formula & symmetry & method & volume [Å³ per atom] & experiment \\
\hline
Cu$_4$GeO$_4$ & #137 & r2SCAN+U & 16 & - \\
vacancy-ordered double perovskite Cs$_2$TeBr$_6$ & - & r2SCAN+rVV10 & 36 & volume 35.71 Å³/atom (diffraction) \\
Co$_7$Ge (cobalt germanide) & #225 & DFT (r2SCAN) & 11 & - \\
YAg$_3$Se$_3$ (yttrium silver selenide) & #148 & HSEsol & 23 & - \\
AgCuO$_2$ (silver copper oxide) & #166 & r2SCAN+U & 12 & volume 12.39 Å³/atom (diffraction) \\
CrMo$_7$Te$_{16}$ (chromium molybdenum telluride) & #187 & r2SCAN+rVV10 & 26 & - \\
PbPt$_3$O$_7$ (lead platinum oxide) & #148 & DFT (r2SCAN) & 15 & - \\
V4Au5N3 & P-6m2 & DFT (r2SCAN) & 13 & - \\
LiBa$_2$Bi intermetallic & #225 & r2SCANh & 39 & - \\
Nd$_2$Zn$_6$PbGe$_2$ (neodymium zinc lead germanide) & #38 & DFT (r2SCAN) & 20 & - \\
PrPa$_2$Ni$_3$ intermetallic & #63 & DFT (r2SCAN) & 20 & - \\
Cu(CO$_2$)(BF$_4$) & #5 & r2SCAN+U+rVV10 & 15 & - \\
Li$_2$CuH$_4$ (lithium copper hydride) & #139 & DFT (r2SCAN) & 8 & - \\
MgSb$_2$Te$_2$Se$_2$ & #166 & r2SCAN+rVV10 & 28 & - \\
cubic NdCu3Al4O12 & No. 204 & r2SCAN+U & 9 & - \\
CaCo$_2$Zn$_2$ intermetallic & #139 & DFT (r2SCAN) & 17 & - \\
Cs$_2$Rb$_3$KTa$_2$O$_8$ & #146 & DFT (r2SCAN) & 24 & - \\
Cs2Nd2(SeO3)(TeO3)I4 & P21/m & hybrid DFT (HSE06) & 32 & - \\
Ru$_2$Te$_5$ (ruthenium telluride) & #60 & r2SCAN+rVV10 & 24 & - \\
RbSnF$_3$ (rubidium tin fluoride) & #62 & DFT (r2SCAN) & 20 & RbSnF3 (P21/c): volume 20.64 Å³/atom (296 K, diffraction) \\
Ca2YC6 & I4/mmm & DFT (PBEsol) & 14 & - \\
AgVO$_3$ (silver vanadium oxide) & #161 & DFT (r2SCAN) & 11 & AgVO3 (C2/c): volume 14.08 Å³/atom (diffraction) \\
La2Al2TeSe5 & Amm2 & r2SCAN+D4 & 24 & - \\
NaBiSe2 & Fd-3m & r2SCAN+rVV10 & 26 & - \\
normal spinel Mg$_2$SnO$_4$ & #227 & DFT (r2SCAN) & 11 & - \\
ilmenite-type ZnSiO3 & R-3 & DFT (r2SCAN) & 9 & ZnSiO3 (C2/c): volume 11.05 Å³/atom (diffraction) \\
Cu$_2$MgPtO$_4$ (copper magnesium platinum oxide) & #65 & r2SCAN+U & 12 & - \\
Mg2Ni3Ge & R-3m & r2SCAN+rVV10 & 13 & - \\
Li$_2$BeGeS$_4$ & #121 & DFT (r2SCAN) & 18 & - \\
Pb$_2$TiGeO$_6$ & #225 & hybrid DFT (HSE06) & 12 & - \\
Nowotny–Juza LiMgAs & - & DFT (r2SCAN) & 20 & - \\
MoO$_3$-II & #11 & rev-vdW-DF2 & 13 & MoO3 (Pnma): volume 12.69 Å³/atom (diffraction) \\